Computed values

Crystal, Symmetry, Theory, Volume per atom [Å^3/atom], measured
AgAu₃In intermetallic, "P2₁/m, #11", DFT (r2SCAN), 18.2, -
Cr₄Al₃ intermetallic, "I4/mmm, #139", DFT (r2SCAN), 14.6, -
Hf2CuN, Cmcm, DFT (r2SCAN), 14.4, -
Ba₃Y₂Cu₂PtO₁₀, "C2/m, #12", hybrid DFT (HSE06), 14.3, volume = 14.38 Å³/atom (diffraction)
titanium tungsten carbide (Ti₄WC₄), "I4/m, #87", DFT-PBEsol, 10.9, -
rubidium cobalt oxide (Rb₈Co₃O₈), "C2/m, #12", DFT (r2SCAN), 23.5, -
CaS, F-43m, hybrid DFT (HSE06), 31.1, CaS (Fm-3m): volume = 23.03 Å³/atom (diffraction)
calcium silver oxide (CaAg₂O₄), "I4₁/a, #88", DFT (r2SCAN), 12.7, -
MgZrO3, R-3, DFT (r2SCAN), 11.6, -
thorium germanide (ThGe), "Fm3̄m, #225", DFT (r2SCAN), 28.3, volume = 27.45 Å³/atom (diffraction)
ordered Ba₀.₅Sr₀.₅CuO₂, "P4/mmm, #123", DFT (r2SCAN), 14.1, -
Ca₃(AsO₄)₂, "R3̄m, #166", r2SCAN+rVV10, 12.4, -